Formula, Space group, System, Functional, Remark, Result, lab value
ordered Mg₀.₇₅Zn₀.₂₅O, No. 65, -, DFT (PBE), -, ε_s 14.6, -
Cu₃AgO₂, No. 64, +1% biaxial strain in the (001) plane, r2SCAN+D3(BJ), -, theoretical energy gap 0.73 eV, -
BrF3, Cmc21, +3% uniaxial strain along [001], r2SCAN+D3(BJ), doubtful, lattice constant a 5.144 Å; length of lattice vector b 7.287 Å; cell parameter along the c axis 6.444 Å; shortest Br–X distance (X in the first shell) 1.766 Å; avg. transverse strain ε_T -1.351 %, "BrF3 (Cmc21): a = 5.315, b = 7.305, c = 6.624 Å (diffraction, on the paper's own axes)"
Ta3VC4, P21/m, -1% biaxial strain in the (001) plane, DFT (PBEsol), -, theoretical energy gap 0.00 eV, -
SnS₂, -, free-standing 2D crystal, DFT (PBE), -, theoretical min. direct gap 1.802 eV, -
SnMgO2, P4mm, -, PBE+D3(BJ), doubtful, harmonic mean of the directional hole effective masses 1.643 m0, -
LuYO3, P3m1, -, GW (G₀W₀@PBE), doubtful, theoretical energy gap 4.42 eV, -
Au₂BrF, No. 109, -, SevenNet-0+D3(BJ) (machine-learned potential), doubtful: it relaxed to a cell whose proportions differ from the given one's by over 8%; without LO-TO splitting, maximum zone-center phonon frequency (no LO-TO splitting) 323 cm⁻¹, -
VPt₂Co₂Ge, No. 187, -, DFT (PBE), doubtful, net spin moment 0.32 Bohr magnetons per atom, -
ordered TiGa₀.₅Al₀.₅, No. 65, -0.75% biaxial strain in the (100) plane, PET-OMat-S (machine-learned potential), -, E_strained − E_unstrained 1.131 meV per atom; mean in-plane normal stress in the tension-positive convention -1.491 GPa, -
cubic SrTiO3, Pm-3m, +3% biaxial strain in the (001) plane, r2SCAN+D3(BJ), -, lowest Γ-point phonon frequency excluding acoustic modes (imaginary reported as negative) -233.9 cm⁻¹; mean clamped-ion dielectric constant 5.690, "unstrained SrTiO3 (perovskite, Pm-3m): electronic permittivity 5.2"
HgNaP, No. 186, -, PET-OMAD-S (machine-learned potential), -, C44 5.98 GPa; Voigt-Reuss-Hill Poisson ratio ν_VRH 0.283, -
Ga₂ScYO₆, No. 164, "+3% biaxial strain in the (10-10) plane, other dimensions held", DFT (PBEsol), -, electron effective mass 0.33 m0, -
SiSn, P63mc, -, GFN1-xTB (tight binding), -, C44 18.49 GPa; Voigt-Reuss-Hill Poisson ratio ν_VRH 0.346; Vickers hardness (empirical model) 3.305 GPa; longitudinal sound speed in the polycrystalline material 4.575 km/s; S-wave velocity of the polycrystalline material 2.222 km/s; θ_D^el 246.3 K, -
CaMg2AsBi, P3m1, -, DFT (PBE), -, harmonic mean of the directional hole effective masses 0.170 m0, -
Cd₆Se₅Te, No. 146, +1% uniaxial strain along [0001], DFT (PBEsol), -, average volume per atom 29.3 Å3/atom, -
hcp Zr, -, -1.2% biaxial strain in the (0001) plane, DFT (PBEsol), -, lattice strain perpendicular to the (0001) planes 1.070 %, -
ScMgS₂I, No. 119, -, BLYP, -, average volume per atom 28.4 Å3/atom, -
NiCu4Al5, C2/m, -, DFT (PBE), -, electronic density of states near the Fermi level (within about 0.2 eV) 0.247 states/eV per atom, -
CoK₃O₃, No. 12, -, r2SCAN meta-GGA, -, max. atomic spin moment m_s 2.860 μ_B, -
CoGe₃Ni₂Si₃, No. 119, -, PET-OMat-S (machine-learned potential), -, E_f -0.25 eV per atom, -
TaTiHfN₃, No. 164, -, optB88-vdW, doubtful: it includes the strain energy of another functional's geometry, E_f -1.72 eV per atom, -
layered perovskite MgRb₂F₄, -, -, DFT (PBEsol), -, C33 76.82 GPa; C44 14.37 GPa; Voigt-Reuss-Hill Poisson ratio ν_VRH 0.286; longitudinal sound speed in the polycrystalline material 4.353 km/s; S-wave velocity of the polycrystalline material 2.384 km/s; θ_D^el 313.6 K, -
BiSb₃STe₂Se₃, No. 8, -, HSE03, -, theoretical energy gap 0.43 eV, -
GaAlInAs₃, No. 8, -, DFT (PBE), -, average distance from the As site to its 4 nearest neighbors 2.552 Å, -
ZrSi₅C₃Ge₃, No. 156, -, DFT (PBE), -, electronic density of states near the Fermi level (within about 0.4 eV) 0.220 states/eV per atom, -
Al2PAs, R3m, +1.5% uniaxial strain along [0001], GFN1-xTB (tight binding), -, average volume per atom 21.6 Å3/atom, -
Ir2Pd2Si3Ge, Pm, -, PET-OMat-S (machine-learned potential), -, average volume per atom 15.1 Å3/atom, -
WHfN₂, No. 164, "+1% biaxial strain in the (10-10) plane, other dimensions held", DFT (PBEsol), -, electronic density of states near the Fermi level (within about 0.2 eV) 0.215 states/eV per atom; Fermi-surface average of v_F 4.229 10⁵ m/s; E_strained − E_unstrained 5.221 meV per atom; mean in-plane normal stress in the tension-positive convention 7.921 GPa, -
ordered In₀.₅Ga₀.₅P₀.₅As₀.₅, No. 156, "-3% uniaxial strain along [0001], other dimensions held", DFT (PBE), -, lowest Γ-point phonon frequency excluding acoustic modes (imaginary reported as negative) 48.72 cm⁻¹, -
ZrTi2N3, Immm, "-3% biaxial strain in the (001) plane, other dimensions held", r2SCAN meta-GGA, -, mean NN distance 2.089 Å; shortest N–X distance (X in the first shell) 2.071 Å; longest center-to-vertex distance in the N coordination polyhedron 2.211 Å, -
NbSrAsO₆, No. 149, -, DFT (PBE), -, G_H 43.05 GPa; Young's modulus (Voigt–Reuss–Hill average) 112.6 GPa; C11 219.7 GPa; C12 113.5 GPa; C13 48.72 GPa, -